Calculated properties

rhombohedral TaSe2H [R3m, rhombohedral] by LDA => computed lowest direct bandgap 1.812 eV
Sr2PbO4 [P21/m] by r2SCAN => computed lowest direct bandgap 2.031 eV [observed: Sr2PbO4 (Pbam): optical gap = 1.75 eV (roughly, at room temperature, by diffuse reflectance, on a powder)]
rhombohedral TlS3Cl [R3m, rhombohedral] by B3PW91 => computed lowest direct bandgap 3.321 eV
orthorhombic YGaAl2N4 [Pmm2, orthorhombic], uniaxial strain ε = +1.2% along [010] by DD-r²SCANH => computed lowest direct bandgap 4.173 eV
Ruddlesden-Popper Ba2ZrO4, (001) in-plane biaxial strain of -4.5% by EV93 => computed lowest direct bandgap 3.840 eV
chalcopyrite ZnSnN2, uniaxial strain ε = +1% along [001] by HSE06 => computed lowest direct bandgap 1.149 eV
rhombohedral CsSnP [R3m, rhombohedral] by HSE06 => computed lowest direct bandgap 1.032 eV, directionally averaged hole effective mass (harmonic mean) 0.399 m₀
monoclinic GaAl3PSb3 [Pm, monoclinic] by DD-RSH-CAM => computed lowest direct bandgap 1.090 eV